DFT results

[GGA-PBEsol] η-AuSn4 in Ccce: volume = 25.4 Å³ per atom [measured: AuSn4 (Aea2): volume 24.84 Å³/atom (diffraction)]
[GGA-PBEsol] AsB, slab cut parallel to the (110) plane, ≈14-Å-thick layer: IP = 5.10 eV
[MEAM (force field)] Fe3Mn (0 1 0) surface in Cmmm, film 5.9 angstroms in thickness: specific surface energy = 2.14 J m-2
[LDA] cubic BP (1 1 0) surface, film 9.5 angstroms in thickness: ⟨d_NN⟩ = 1.909 Å, film thickness t from the outermost nuclear positions = 8.191 Å, minimum interatomic distance = 1.872 Å
[GGA-PBEsol] fluorite-type CoSi2, neutral silicon interstitial, 24-site supercell, μ_Co at the Co-rich limit (remark: doubtful: it includes the strain energy of another functional's geometry): formation enthalpy = 2.34 eV
[GGA-PBEsol] NbO4Ti (1 0 0) surface in Cmmm, film 13.2 angstroms in thickness: vacuum work function = 4.82 eV
[LDA] BeZnO2 in Pmn21: volume = 8.7 Å³ per atom
[PET-OMat-S (machine-learned potential)] TaW5Nb2C6 in Pm: polycrystalline transverse sound velocity = 3.060 km s⁻¹, Debye temperature from elastic wave velocities = 447.9 K
[RPBE] Cu3InO2 (0001) surface in R-3m, film 13.1 angstroms in thickness (remark: doubtful: it includes the strain energy of another functional's geometry): specific surface energy = -0.02 J m-2
[PBE+D3(BJ)] ordered NbSe1.5Te0.5 in P3m1 (remark: doubtful: the average over energy may be far from the value at the Fermi level itself, and can even change the other way): density of states within about 0.4 eV of the Fermi energy = 0.732 states/eV per atom
[r²SCAN] Au3Cu in Pm-3m, neutral Cu vacancy, 32-atom cell, Au-rich: formation enthalpy = 0.23 eV
[GGA-PBE] ordered NiGe0.5Si0.5 (1 0 0) surface in P21, film 9.2 angstroms in thickness: density of states within about 0.2 eV of the Fermi energy = 0.381 states/eV per atom